W2CuNiAl8 [P4/mmm] / PBEsol / volume 17.3 Å^3/atom
Al1 O6 Sc1 Y2 [P-6m2], under 1.5 GPa pressure / PBE / volume 12.8 Å^3/atom
potassium lutetium sulfide [R-3m], under 0.5 GPa pressure / MACE-MPA-0 (machine-learned potential) / volume 24.8 Å^3/atom [expt.: KLuS2 (R-3m) at ambient pressure: volume = 24.61 Å³/atom (301 K, diffraction)]
BST50 [I4mm], ε<sub>biax</sub> = -2.4% in the (001) plane / PBEsol / volume 12.1 Å^3/atom
Fe3 Ni1 P1 [Pm-3m] / r²SCAN / magnetic moment 1.64 μB per atom
Al1 Cu2 Ga1 O4 [P-3m1] / SevenNet-l3i5 (machine-learned potential) / polycrystalline shear modulus in the Voigt-Reuss-Hill approximation 64.07 GPa / polycrystalline Young's modulus (Hill) 170.1 GPa / elastic modulus C<sub>11</sub> 239.1 GPa / elastic modulus C<sub>12</sub> 80.39 GPa / elastic modulus C<sub>13</sub> 106.0 GPa / elastic modulus C<sub>33</sub> 508.7 GPa
layered perovskite potassium tetrafluoromanganate(II) / PBEsol / ρ<sub>calc</sub> 3.021 g/cm³ / average distance from each atom to its closest neighbor 2.227 Å / cell parameter a 4.189 Å / c lattice constant 13.10 Å / mean distance d<sub>avg</sub> of the 6 nearest atoms from the Mn site 2.096 Å [expt.: density = 3 g/cm³ (K2NiF4 type, pycnometry), a = 4.171, c = 13.259 Å (K2NiF4 type, tetragonal, single crystal, 300 K, neutron diffraction)]
ordered Zr<sub>0.5</sub>Ti<sub>0.5</sub>Si<sub>2</sub> [F222] / PBE / DOS within ~0.2 eV of E<sub>F</sub> 0.347 states/eV per atom
BiScO3 [P4mm], at 8 GPa / MACE-MPA-0 (machine-learned potential) / volume 13.8 Å^3/atom [expt.: BiScO3 (C2) at ambient pressure: volume = 13.73 Å³/atom (diffraction)]
TiSiO4 [C2] / r²SCAN (remark: doubtful) / m<sub>e</sub>* 6.44 m_e
PbHgSe2, sheet, +0.75% biaxial strain in its plane / PBEsol (remark: doubtful) / conduction band minimum below the vacuum level 5.53 eV
Ba2AgAuBi2 [P-6m2], -3% uniaxial strain along [0001] / r²SCAN / volume 32.8 Å^3/atom